Calculated properties

Calculations on epsilon-HfH$_2$ (I4/mmm, tetragonal) with DFT-r2SCAN yield a DOS near E$_F$ (about ±0.2 eV) of 0.164 states/eV per atom, an average Fermi velocity of 5.273 10⁵ m/s, a VRH shear modulus G of 25.61 GPa, a VRH Young's modulus of 72.88 GPa, an elastic modulus C$_{11}$ of 252.0 GPa and an elastic modulus C$_{12}$ of 115.5 GPa.
With HSE06+D3(BJ), we obtain for cubic BiCu$_3$ (Fm$\bar{3}$m, cubic) a calculated band gap of 0.00 eV.
Calculations on rhombohedral B$_6$P (R$\bar{3}$m, rhombohedral) ((10$\bar{1}$0)-plane biaxial strain: +2%, cell clamped out of plane) with DFT-PBEsol yield a minimum optical phonon frequency ω$_{min}$ at the Γ point (imaginary modes negative) of 322.2 cm-1, an average ε$_∞$ of 7.646 and a zero-frequency electronic refractive index (directional average) of 2.765. Measurements on unstrained B6P (R-3m) find a refractive index of 2.8 (at 589 nm, in the basal plane, 300 K).
Calculations on tetragonal Ga$_3$Fe (P4$_2$/mnm, tetragonal) with DFT-PBE yield an atomic volume of 16.1 A^3/atom. Experimentally, Ga3Fe (P42/mnm) has a volume of 16.12 Å³/atom (diffraction).
With PBE+U, we obtain for tetragonal CrLaMgO$_4$ (P4/nmm, tetragonal) a calculated band gap on the k-point mesh, which may exceed the true gap (0 if below 0.1 eV) of 3.02 eV.
With DFT (LDA), we obtain for orthorhombic SnPb$_2$S$_2$Se (Imm2, orthorhombic) (biaxial ε$_∥$ = -1.5%, (001) plane) an atomic volume of 24.4 A^3/atom.
Calculations on tetragonal GaFe$_3$Mn$_3$Ge (P4mm, tetragonal) with DFT-PBE yield a DOS near E$_F$ (about ±0.2 eV) of 0.702 states/eV per atom, a spin polarisation near the Fermi level of 21.07 % and a largest atomic spin magnetic moment of 2.136 μB.
With DFT-HSE06, we obtain for Y4Sb2Se3 (P-43m) (on the lattice of Y4Sb2Te3) a calculated smallest direct gap of 0.937 eV.